Pd3CuIn2 (No. 123) by PET-OMat-S (machine-learned potential) => GH 20.73 GPa, Young's modulus E in the Hill approximation 58.92 GPa, C11 129.0 GPa, C12 127.1 GPa, C13 110.5 GPa, C33 169.1 GPa
Ag4Al (110) (No. 87), 4.5 Å thick film by WC (remark: doubtful) => density of states within about 0.2 eV of the Fermi energy 0.327 states/eV per atom
BaZnOS (P3m1), Cl substituting for O, 1 in 9 by PBEsol+D3(BJ) => calculated largest energy gap near the Fermi level 1.798 eV, calculated occupied-unoccupied gap 0.000 eV [observed: undoped BaZnOS (Cmcm): band gap = 3.9 eV (powder, diffuse reflectance)]
macedonite (PbTiO3), Sc at the Pb position, sublattice concentration 1/8 by r2SCAN0 => calculated largest energy gap near the Fermi level 2.293 eV, net spin magnetisation per cell 1 μ_B, maximum atom-resolved spin moment 0.355 μ_B
TiPd6In (No. 123), neutral Ti antisite on the Pd site (next to 8 Pd and 4 Ti), 32 atoms per supercell, pure elements as reference by r2SCAN => defect formation energy 0.05 eV
LaScHfPt2 (I-4m2) by r2SCAN+SOC => density of states within about 0.4 eV of the Fermi energy 0.824 states/eV per atom
Zr2Pd2Ag2InAl (No. 115), neutral vacant In site, supercell of 32 atoms by r2SCAN => density of states within about 0.4 eV of the Fermi energy 0.469 states/eV per atom
Ca2Zn7Al (No. 115) by r2SCAN => lattice parameter along the a axis 4.070 Å, c-axis lattice parameter 11.22 Å
Sc2HfZr2Co2 (No. 1) by WC => density of states within about 0.4 eV of the Fermi energy 1.157 states/eV per atom
Ni2MnGa (I4/mmm), (100) surface, 3.7 Å film by PBEsol+SOC => specific surface energy 2.04 J/m^2
La2Ir2Ni (C2/m) by r2SCAN => lattice parameter along the a axis 7.106 Å, b-axis length 8.653 Å, c-axis lattice parameter 4.277 Å
Sn3Te4 (R-3m), neutral Te-on-Sn antisite (site 2 of 2), 28-atom cell by LDA => density of states within about 0.4 eV of the Fermi energy 0.493 states/eV per atom
Ca3PBr2Cl (P4/mmm) by PBEsol => static relative permittivity 11.5
HfNi2Si2 (No. 139), Ru at the Hf position, sublattice concentration 1/5 by HSE12 => density of states within about 0.4 eV of the Fermi energy 0.311 states/eV per atom
Ir2Zn2Ga (No. 127), neutral vacant Zn site, supercell of 30 atoms by OFR2 => density of states within about 0.4 eV of the Fermi energy 0.201 states/eV per atom
TaVPt6 (No. 123), neutral Pt antisite on the Ta site, 32 atoms per supercell, pure elements as reference by r2SCAN+rVV10 => defect formation energy 2.22 eV
In2Te3 (0001) (No. 167), 6.7 Å thick film by HSE06 => ionization potential (IP) 5.62 eV
NaNiO2 (P21/c), (010) surface, 13.5 Å film by HSE06 => conduction band minimum below the vacuum level 2.97 eV
PdTl2Cl6 (Fm-3m) by PBEsol => E_form -0.78 eV/atom
ZrIr2In (No. 123), Hf at the Zr position, sublattice concentration 1/8 by r2SCAN => substitutional energy -0.11 eV
Y4HfN5 (No. 87), B at the N position (next to 2 Hf and 4 Y), sublattice concentration 1/15 by PBEsol => substitutional energy 4.21 eV
alpha′-Ag3In (311), 3.7 Å thick film by WC (remark: doubtful: it includes the strain energy of another functional's geometry) => specific surface energy 1.14 J/m^2
RuNi (11-20) (No. 156), 5.2 Å thick film by PBEsol => specific surface energy 3.11 J/m^2
ScInSnF6 (P3) by vdW-DF-C09 => volume per atom 15.7 Å³ per atom